Simulation summary

With MACE-MPA-0 (machine-learned potential), we obtain for Mg2CdZnO4 [#123] (under biaxial strain of -0.5% in the (100) plane) (remark: without LO-TO splitting) a highest optical phonon frequency at Γ of 547 1/cm.

Calculations on AuGa2AlP4 [#6] with PET-OMat-S (machine-learned potential) (remark: without LO-TO splitting) yield a highest optical phonon frequency at Γ of 419 1/cm.

With MACE-MPA-0 (machine-learned potential), we obtain for CrFe2Co2Ni7 [#115] (remark: without LO-TO splitting) a highest optical phonon frequency at Γ of 262 1/cm.

Calculations on InBPSb [#25] with MACE-MPA-0 (machine-learned potential) (remark: without LO-TO splitting) yield a highest optical phonon frequency at Γ of 474 1/cm.

Calculations on SrN2 [#139] with PET-OMAD-S (machine-learned potential) (remark: without LO-TO splitting) yield a highest optical phonon frequency at Γ of 1554 1/cm.

Calculations on CaH2 [#225] (pressurized to 3 GPa) with PET-OMat-S+D3(BJ) (machine-learned potential) (remark: without LO-TO splitting) yield a highest optical phonon frequency at Γ of 1028 1/cm.

Calculations on Ge2SSe [#166] (pressurized to 0.5 GPa) with DFT (PBE) (remark: without LO-TO splitting) yield a highest optical phonon frequency at Γ of 192 1/cm.

With SevenNet-l3i5 (machine-learned potential), we obtain for GeSiAs2O [#9] (remark: without LO-TO splitting) a highest optical phonon frequency at Γ of 760 1/cm.

Calculations on elpasolite Cs2LiYCl6 [#225] with DFT (PBEsol) (remark: without LO-TO splitting) yield a highest optical phonon frequency at Γ of 281 1/cm.

Calculations on Li2TaPO6 [#146] with SevenNet-0 (machine-learned potential) (remark: without LO-TO splitting) yield a highest optical phonon frequency at Γ of 938 1/cm.

With SevenNet-0 (machine-learned potential), we obtain for hcp Tb (remark: without LO-TO splitting) a highest optical phonon frequency at Γ of 80 1/cm.

Calculations on Fe2CoPtNi8 [#38] with EAM (force field) (remark: without LO-TO splitting) yield a highest optical phonon frequency at Γ of 312 1/cm.

Calculations on CuAu-ordered Ga2AsSb [P-4m2] with DFT (PBEsol) (remark: without LO-TO splitting) yield a highest optical phonon frequency at Γ of 235 1/cm.

Calculations on CdHgSTe [P3m1] (+1% uniaxial strain along [0001]) with DFT (PBE) (remark: without LO-TO splitting) yield a highest optical phonon frequency at Γ of 238 1/cm.

With MACE-MPA-0 (machine-learned potential), we obtain for La2RuInO6 [#87] (remark: without LO-TO splitting) a highest optical phonon frequency at Γ of 630 1/cm.

Calculations on Pb2TeS [#166] (under biaxial strain of +3% in the (0001) plane) with r2SCAN meta-GGA (remark: without LO-TO splitting) yield a highest optical phonon frequency at Γ of 160 1/cm.

With SevenNet-0 (machine-learned potential), we obtain for CoPdNi [P3m1] (remark: without LO-TO splitting) a highest optical phonon frequency at Γ of 271 1/cm.

With DFT (PBE), we obtain for NaMgAs [#129] (under biaxial strain of -1.2% in the (001) plane) (remark: without LO-TO splitting) a highest optical phonon frequency at Γ of 310 1/cm.

With PBE+D3(BJ), we obtain for Al2NP [P-6m2] (remark: without LO-TO splitting) a highest optical phonon frequency at Γ of 715 1/cm.

With PET-OMAD-S (machine-learned potential), we obtain for cubic BaSnO3 [Pm-3m] (remark: without LO-TO splitting) a highest optical phonon frequency at Γ of 607 1/cm. As measured, BaSnO3 (Pm-3m) has a highest zone-centre phonon of 723 cm⁻¹ (cubic perovskite, single crystal, LO3 mode, flux-grown, far-IR spectroscopy).

With optB88-vdW, we obtain for SnS2 [Pa-3] (remark: without LO-TO splitting) a highest optical phonon frequency at Γ of 283 1/cm. In the lab, SnS2 (P-3m1) shows a highest zone-centre phonon of 339 cm⁻¹ (single crystal, room-temperature far-infrared reflectivity).

Calculations on Hf2Si3Ge5 [#119] with PET-MAD-S 1.6 (machine-learned potential) (remark: without LO-TO splitting) yield a highest optical phonon frequency at Γ of 373 1/cm.

With r2SCAN meta-GGA, we obtain for SbAs [#160] (shear strain of +3% between the [11-20] and [0001] directions) (remark: without LO-TO splitting) a highest optical phonon frequency at Γ of 197 1/cm.

With PBE+D3(BJ), we obtain for Sn2S3Se [#8] (under biaxial strain of +0.75% in the (100) plane) (remark: without LO-TO splitting) a highest optical phonon frequency at Γ of 313 1/cm.

Calculations on B2NP [P-4m2] with PW91 (remark: without LO-TO splitting) yield a highest optical phonon frequency at Γ of 911 1/cm.

Calculations on TiV2RuO6 [#146] with MACE-MPA-0 (machine-learned potential) (remark: without LO-TO splitting) yield a highest optical phonon frequency at Γ of 603 1/cm.

With MACE-MPA-0 (machine-learned potential), we obtain for Mg4As2O9 [#147] (ordered P-3 structure with 67% unlike-atom pairs) (remark: without LO-TO splitting) a highest optical phonon frequency at Γ of 717 1/cm.

Calculations on dhcp Al with r2SCAN meta-GGA (remark: without LO-TO splitting) yield a highest optical phonon frequency at Γ of 343 1/cm.

With rigid-ion Morse (force field), we obtain for SnSiO4 [#109] (remark: without LO-TO splitting) a highest optical phonon frequency at Γ of 994 1/cm.

With DFT (PBEsol), we obtain for CdZn3S4 [#6] (under biaxial strain of -1.6% in the (100) plane) (remark: without LO-TO splitting) a highest optical phonon frequency at Γ of 350 1/cm.

Calculations on LaYSc2O6 [#156] with SevenNet-l3i5 (machine-learned potential) (remark: without LO-TO splitting) yield a highest optical phonon frequency at Γ of 619 1/cm.

Calculations on melonite (NiTe2) (under biaxial strain of -1% in the (0001) plane) with DFT-LDA (remark: without LO-TO splitting) yield a highest optical phonon frequency at Γ of 230 1/cm.